First-principles data

We ran DD-RSH-CAM on a neutral Te-on-W antisite in WMoSe3Te (space group P-6m2) (48-atom cell) (remark: doubtful: a hybrid seldom loses a moment, so this one has probably kept a false state from its start) and found that its calculated widest gap in the density of states around E_F is 0.272 eV, its cell spin magnetic moment is 0.000 Bohr magnetons and its maximum site-projected spin moment is 0.007 Bohr magnetons. When a neutral indium-site vacancy (V_In) in InAl5P2As4 (space group P3m1, #156) (48-atom simulation cell) is calculated with RS-DDH (remark: doubtful: the moment doesn't fit the electron count, so bands are partly filled on this k-mesh), the calculated widest gap in the density of states around E_F is 0.543 eV, the calculated electronic gap between occupied and empty levels is 0.000 eV, the cell spin magnetic moment is 1.5 Bohr magnetons and the maximum site-projected spin moment is 0.331 Bohr magnetons. When CaC4O4 (space group I41/amd) is calculated with GW (G0W0 from r²SCAN), the calculated widest gap in the density of states around E_F is 7.040 eV and the calculated electronic gap between occupied and empty levels is 7.040 eV. When ThTl2Au2Te4 (space group C2/m, #12) is calculated with HSE06, the calculated widest gap in the density of states around E_F is 0.985 eV and the calculated electronic gap between occupied and empty levels is 0.985 eV. We ran r2SCAN on a neutral titanium-site vacancy (V_Ti) in Zn2TiO4 (space group Imma, #74) (28-atom simulation cell) and found that its calculated widest gap in the density of states around E_F is 1.089 eV and its calculated electronic gap between occupied and empty levels is 0.000 eV. Measurements on undoped Zn2TiO4 (cubic inverse spinel, Fd-3m) find an optical gap of 3.56 eV (direct Tauc plot, phase assigned within multiphase powder, diffuse reflectance Tauc plot). When a two-dimensional structure of As2Te3 is calculated with LDA, the calculated widest gap in the density of states around E_F is 0.591 eV and the calculated electronic gap between occupied and empty levels is 0.591 eV. We ran RS-DDH on a neutral tellurium-site vacancy (V_Te) (site 3 of 6) in Mg3HgZn2Te6 (space group P3m1, #156) (36-atom simulation cell) and found that its calculated widest gap in the density of states around E_F is 1.461 eV and its calculated electronic gap between occupied and empty levels is 1.461 eV. We ran CAM-B3LYP on SrVSi2O7 (space group P21/m, #11) and found that its calculated widest gap in the density of states around E_F is 7.819 eV, its calculated electronic gap between occupied and empty levels is 7.819 eV and its maximum site-projected spin moment is 0.789 Bohr magnetons. When a neutral phosphorus interstitial (P_i) in In5AlP6 (space group C2, #5) (36-atom simulation cell) is calculated with HSE06, the calculated widest gap in the density of states around E_F is 0.877 eV, the calculated electronic gap between occupied and empty levels is 0.877 eV, the cell spin magnetic moment is 1 Bohr magnetons and the maximum site-projected spin moment is 0.261 Bohr magnetons. We ran HISS on a tantalum substitutional on silver (Ta_Ag) (site 2 of 2) in Ag3AsS4 (space group Pmn21, #31) (1 in every 12 substituted) (remark: doubtful) and found that its calculated widest gap in the density of states around E_F is 0.919 eV. When a neutral gallium-on-lanthanum antisite defect (Ga_La) in LaGaSe2 (space group Pm, #6) (24-atom simulation cell) is calculated with HSE06, the calculated widest gap in the density of states around E_F is 0.749 eV and the calculated electronic gap between occupied and empty levels is 0.000 eV. When a barium substitutional on strontium (Ba_Sr) in SrTaNO2 (space group I4cm, #108) (1 in every 8 substituted) is calculated with B1WC, the calculated widest gap in the density of states around E_F is 2.635 eV and the calculated electronic gap between occupied and empty levels is 2.635 eV. In experiments on undoped SrTaNO2 (I4/mcm), the optical gap is 2.1 eV (powder, diffuse reflectance onset). When ordered Sn0.25Ge0.5Si0.25O2 (space group Cmmm, #65) is calculated with HSE06@PBE, the calculated widest gap in the density of states around E_F is 3.779 eV and the calculated electronic gap between occupied and empty levels is 3.779 eV. We ran HSE06 on a neutral oxygen-site vacancy (V_O) (site 2 of 3) in Sr2HfSnO6 (space group P21/c, #14) (40-atom simulation cell) and found that its calculated widest gap in the density of states around E_F is 3.973 eV and its calculated electronic gap between occupied and empty levels is 3.973 eV. We ran PBEsol on an iron substitutional on platinum (Fe_Pt) in Rb2PtTe2 (space group C2/m, #12) (1 in every 7 substituted) (remark: doubtful) and found that its calculated widest gap in the density of states around E_F is 0.313 eV. When ordered Hg0.2Zn0.8Se0.2Te0.8 (space group R3m, #160) is calculated with HSE06, the calculated widest gap in the density of states around E_F is 0.823 eV and the calculated electronic gap between occupied and empty levels is 0.823 eV. When a selenium substitutional on bromine (Se_Br) in hexagonal LaBr3 (1 in every 18 substituted) is calculated with GW (G0W0 from r²SCAN), the calculated widest gap in the density of states around E_F is 2.983 eV and the calculated electronic gap between occupied and empty levels is 2.175 eV. In experiments on undoped LaBr3 (P63/m), the optical gap is 5.4 eV (10 K, synchrotron luminescence excitation spectra). We ran TPSSh on Ag3InTiSe4 (space group P-43m, #215) and found that its calculated widest gap in the density of states around E_F is 2.011 eV and its calculated electronic gap between occupied and empty levels is 2.011 eV. We ran HSE06 on a bromine substitutional on fluorine (Br_F) in Rb2CaZnF6 (space group Fm-3m, #225) (1 in every 24 substituted) and found that its calculated widest gap in the density of states around E_F is 6.878 eV and its calculated electronic gap between occupied and empty levels is 6.878 eV. We ran HSE06+D3(BJ) on a tellurium substitutional on selenium (Te_Se) in β-GaSe (space group P63/mmc, #194) (1 in every 16 substituted) and found that its calculated widest gap in the density of states around E_F is 1.808 eV and its calculated electronic gap between occupied and empty levels is 1.808 eV. Experiment gives undoped GaSe (P63/mmc) a band gap of 2.01 eV (295 K, photoluminescence peak). When W substituting for La in MgLa2GeO6 (space group R-3) (1 in 6) is calculated with SOGGA11-X (remark: doubtful), the calculated widest gap in the density of states around E_F is 4.971 eV. When a mercury substitutional on gallium (Hg_Ga) in MgGa2SnAs4 (space group I-42m, #121) (1 in every 10 substituted) is calculated with HSE06, the calculated widest gap in the density of states around E_F is 0.978 eV and the calculated electronic gap between occupied and empty levels is 0.000 eV. When an arsenic substitutional on phosphorus (As_P) in monoclinic LiBaPO4 (1 in every 6 substituted) is calculated with DD-RSH-CAM, the calculated widest gap in the density of states around E_F is 8.708 eV and the calculated electronic gap between occupied and empty levels is 8.708 eV. We ran B3PW91 on an antimony substitutional on sulfur (Sb_S) (3-fold site) in Al2S3 (space group I41md, #109) (1 in every 24 substituted) (remark: doubtful) and found that its calculated widest gap in the density of states around E_F is 1.583 eV. As measured, undoped Al2S3 (α, P61) has a band gap of 4.1 eV (300 K). When a neutral lead-site vacancy (V_Pb) in double perovskite Pb2CoTeO6 (space group C2/m, #12) (30-atom simulation cell) is calculated with B1WC (remark: doubtful), the calculated widest gap in the density of states around E_F is 0.823 eV. When CsNiC2N2Cl (space group I4/mmm) is calculated with TM, the calculated widest gap in the density of states around E_F is 1.308 eV and the calculated electronic gap between occupied and empty levels is 1.308 eV. When an iodine substitutional on tellurium (I_Te) (site 9 of 9) in ordered ZnS0.1Te0.9 (space group Cm, #8) (5.56% I doping) is calculated with HSE06, the calculated widest gap in the density of states around E_F is 1.644 eV and the calculated electronic gap between occupied and empty levels is 0.000 eV. When Sb substituting for Mo (site 2 of 2) in beta-MgMoO4 (space group C2/m) (1 in 4) is calculated with DD-r²SCANH, the calculated widest gap in the density of states around E_F is 3.525 eV, the calculated electronic gap between occupied and empty levels is 2.080 eV, the cell spin magnetic moment is 1 Bohr magnetons and the maximum site-projected spin moment is 0.470 Bohr magnetons. When MgMoO4 (C2/m) is measured, the optical gap is 4.97 eV (the energy at which the edge's Urbach tails converge, from 100 to 500 K, by optical absorption, on a single crystal). We ran N12-SX on a neutral Se vacancy (site 1 of 4) in NaCr5Se8 (space group C2/m) (28-atom cell) (remark: doubtful) and found that its calculated widest gap in the density of states around E_F is 0.469 eV. We ran PBEsol on a neutral copper-on-hafnium antisite defect (Cu_Hf) in KCuHfS3 (space group Cmcm, #63) (36-atom simulation cell) and found that its calculated widest gap in the density of states around E_F is 0.752 eV and its calculated electronic gap between occupied and empty levels is 0.000 eV. When undoped KCuHfS3 (Cmcm) is measured, the band gap is 1.7 eV (powder, diffuse reflectance). We ran r²SCANh on AlB3P4 (space group R3m) (remark: doubtful) and found that its calculated widest gap in the density of states around E_F is 0.641 eV and its calculated electronic gap between occupied and empty levels is 0.641 eV. We ran HSE06 on an antimony substitutional on arsenic (Sb_As) in ordered In0.25Ga0.75P0.75As0.25 (space group R3m, #160) (1 in every 4 substituted) and found that its calculated widest gap in the density of states around E_F is 0.673 eV and its calculated electronic gap between occupied and empty levels is 0.673 eV.